Crystal; Space group; System; Functional; Remark; Highest zone-center phonon [cm-1]; experiment
SnSiO4; Cmmm; +3.6% shear strain between [100] and [001]; rigid-ion Morse (force field); without LO-TO splitting; 943; -
InGaAs2; P3m1; -; DFT-PBEsol; without LO-TO splitting; 248; -
lead bismuth niobium oxide (Pb2BiNbO6); Pmm2; -; SevenNet-0 (machine-learned potential); without LO-TO splitting; 798; -
β-PbO2; P42/mnm; +1.6% uniaxial strain along [110]; DFT-PBE; without LO-TO splitting; 570; unstrained PbO2 (P42/mnm): highest zone-centre phonon = 653 cm⁻¹ (Raman)
ordered In0.6Al0.4P; Imm2; -; GFN1-xTB (tight binding); without LO-TO splitting; 400; -
tetragonal PbTiO3; -; -; DFT-PBEsol; without LO-TO splitting; 653; highest zone-centre phonon = 626.8 cm⁻¹ (tetragonal perovskite, ceramic, 300 K, unpolarised Raman)
Cd3ZnS2Se2; Cmm2; -; DFT-PBEsol; without LO-TO splitting; 279; -
BC8 Ge; -; under 3 GPa; Tersoff (force field); without LO-TO splitting; 310; Ge (diamond, Fd-3m) at ambient pressure: highest zone-centre phonon = 300.7 cm⁻¹ (single crystal, 298 K, Raman scattering)
Ge2Y2Te5; P-3m1; -; DFT (LDA); without LO-TO splitting; 197; -
Ga3AlN4; P3m1; -; GFN1-xTB (tight binding); without LO-TO splitting; 521; -
Li4TiS3O; Cmc2_1; -; SevenNet-l3i5 (machine-learned potential); without LO-TO splitting; 691; -
Co-Ni-Sn compound CoNiSn2; P-3m1; -; DFT-PBE; without LO-TO splitting; 217; -
BaLuO2I; Cmcm; lattice fixed to that of BaBiO2I; DFT-PBEsol; without LO-TO splitting; 585; -
ordered AlSb0.25As0.75; P-43m; -; MACE-MPA-0+D3(BJ) (machine-learned potential); without LO-TO splitting; 338; -
Al5P4Bi; I-4; -; DFT-PBEsol; without LO-TO splitting; 423; -
PdGe; P63/mmc; -; PET-OMAD-S (machine-learned potential); without LO-TO splitting; 221; -
ordered Hf0.5Zr0.5; P-6m2; under biaxial strain of +2% in the (0001) plane; SevenNet-l3i5 (machine-learned potential); without LO-TO splitting; 118; -
Co-Au-Cu-Sn compound CoAuCu2Sn4; P3m1; -; PET-OMat-S (machine-learned potential); without LO-TO splitting; 223; -
Ag2PdSiO4; I-4m2; -; SevenNet-l3i5 (machine-learned potential); without LO-TO splitting; 993; -
defect chalcopyrite CdIn2Te4; I-4; +1.6% uniaxial strain along [001], other dimensions held; DFT-PBEsol; without LO-TO splitting; 171; unstrained CdIn2Te4 (I-42m): highest zone-centre phonon = 169 cm⁻¹ (infrared reflectivity)
ordered Mg0.5Hg0.5S; P-4m2; under biaxial strain of -2.4% in the (001) plane; DFT-PBEsol; without LO-TO splitting; 349; -
Rh-Co compound RhCo; P-6m2; (0001) biaxial strain, ε_∥ = +3%, ε_⊥ = 0; DFT-PBEsol; without LO-TO splitting; 254; -
CdZn5S3Se3; P3m1; -; MACE-MPA-0 (machine-learned potential); without LO-TO splitting; 308; -
VSiC2; P6_3mc; -; PET-OMat-S (machine-learned potential); without LO-TO splitting; 753; -